crystal & space group & system & theory & remark & result & measured \\
\hline
InGa2As2Sb & I-4m2 & shear strain of +1.2% between the [110] and [001] directions & DFT (PBEsol) & - & elastic strain energy 0.473 meV/atom; shear component of the stress tensor 0.482 GPa & - \\
GeAs2STe3 & Imm2 & at 1 GPa & DFT-LDA & - & volume per atom 25.3 Å³ per atom & - \\
nickel cobalt oxide NiCoO2 & R-3m & +1.5% equibiaxial strain in (0001) & DFT (PBEsol) & - & average Fermi velocity 2.340 10⁵ m/s; elastic strain energy 3.809 meV/atom; mean in-plane stress σ_∥ (positive = tensile) 4.576 GPa & - \\
AuCu3-type YSn3 & Pm-3m & uniaxial [111] strain of -2.4% & DFT (r2SCAN) & - & average Fermi velocity 7.513 10⁵ m/s; elastic strain energy 3.103 meV/atom; uniaxial stress σ (positive in tension) -1.623 GPa & - \\
molybdenum tantalum niobium carbide MoTa2NbC4 & Pmm2 & under 5 GPa & DFT-LDA & - & DOS near E_F (about ±0.2 eV) 0.604 states/eV per atom & - \\
Na2Sb4O11 & R-3c & +2% equibiaxial strain in (10-10) & hybrid DFT (HSE06) & - & theoretical smallest direct gap 2.435 eV & - \\
Ta3NbC2 & P2/m & - & DFT (PBEsol) & - & formation enthalpy -0.64 eV per atom & - \\
niobium chloride NbCl5 & Cmcm & - & PBE+D3(BJ) & - & theoretical density 2.888 g/cm³; mean nearest-neighbor separation 2.478 Å; cell length a 4.390 Å; length of lattice vector b 12.63 Å; c lattice constant 11.21 Å; closest interatomic contact involving niobium 2.290 Å & NbCl5 (monoclinic, C2/m): density 2.75 g/cm³ \\
tungsten molybdenum nitride W3Mo5N8 & P-3m1 & -1% equibiaxial strain in (0001) & DFT (PBEsol) & - & DOS near E_F (about ±0.4 eV) 0.372 states/eV per atom; elastic strain energy 5.432 meV/atom; mean in-plane stress σ_∥ (positive = tensile) -8.222 GPa & - \\
K3Sb & Fm-3m & at 2 GPa & DFT (PBE) & doubtful & harmonic average of the effective mass of holes over crystal directions 0.865 m0 & - \\
In4Al2P3Sb3 & P3m1 & uniaxial [0001] strain of +2.25% & DFT (PBEsol) & - & avg. transverse strain ε_T -0.493 % & - \\
intermetallic Pt3Hg3Ga2 & Pm & - & PET-OMat-S (machine-learned potential) & - & lowest zone-centre optic mode frequency (negative when imaginary) 19.72 cm-1 & - \\
intermetallic WNb & Imma & - & DFT (PBEsol) & - & DOS near E_F (about ±0.2 eV) 0.616 states/eV per atom; average Fermi velocity 6.610 10⁵ m/s & - \\
Ga3Al3N5P & Cm & +3% biaxial (001) strain at constant perpendicular cell length & PBE+D4 & doubtful & DOS near E_F (about ±0.4 eV) 0.019 states/eV per atom & - \\
NbSeTe & P3m1 & -3.6% biaxial strain in the (0001) plane, other dimensions held & DFT-LDA & doubtful: it includes the strain energy of another functional's geometry & elastic strain energy 24.98 meV/atom & - \\
intermetallic W2CoAg & Pmmm & cell parameters taken from Ru2CoAg & LAK & - & theoretical band gap E_g 0.00 eV & - \\
tin germanide SnGe & Imm2 & uniaxial [010] strain of +1% & DFT (PBEsol) & - & volume per atom 28.7 Å³ per atom & - \\
titanium vanadium niobium oxide TiV2NbO8 & Pm & -2% equibiaxial strain in (010) & DFT (PBEsol) & - & cell length a 5.957 Å; length of lattice vector b 3.918 Å; c lattice constant 8.394 Å; theoretical density 3.142 g/cm³; mean nearest-neighbor separation 1.815 Å; shortest V–X distance (X in the first shell) 1.732 Å & - \\
lead titanium tin oxide Pb2TiSnO6 & Pmm2 & +1.5% equibiaxial strain in (010) & TPSS & - & theoretical band gap E_g 1.87 eV & - \\
W3Mo3Co7 & R3m & - & DFT (PBE) & - & DOS near E_F (about ±0.4 eV) 1.123 states/eV per atom; near-E_F spin polarization -4.28 %; largest on-site spin moment 0.769 Bohr magnetons & - \\
In4P3Cl3 & P-1 & - & DFT (r2SCAN) & - & DOS near E_F (about ±0.2 eV) 0.332 states/eV per atom & - \\
Bi2SSeTe & R3m & - & optB88-vdW & - & harmonic average of the effective mass of holes over crystal directions 0.231 m0 & - \\
zinc-blende GaN & F-43m & - & DFT (PBE) & - & Hill-averaged shear modulus G_H 102.5 GPa; Hill-averaged Young's modulus 256.6 GPa; elastic constant C11 253.0 GPa; elastic constant C12 131.5 GPa; elastic constant C44 145.6 GPa & C11 285 GPa (4.7 K, picosecond acoustics); GaN (F-43m): Young's modulus 293 GPa (film, Berkovich nanoindentation), C12 149 GPa (film, 515 nm, 295 K, surface Brillouin scattering), C44 157.7 GPa (film, 515 nm, 295 K, surface Brillouin scattering); GaN (wurtzite, P63mc): shear modulus 121 GPa (single crystal, indentation) \\
yttrium copper oxide Y2CuO4 & I4/mmm & under 4 GPa & PET-OMat-S (machine-learned potential) & - & volume per atom 12.2 Å³ per atom & - \\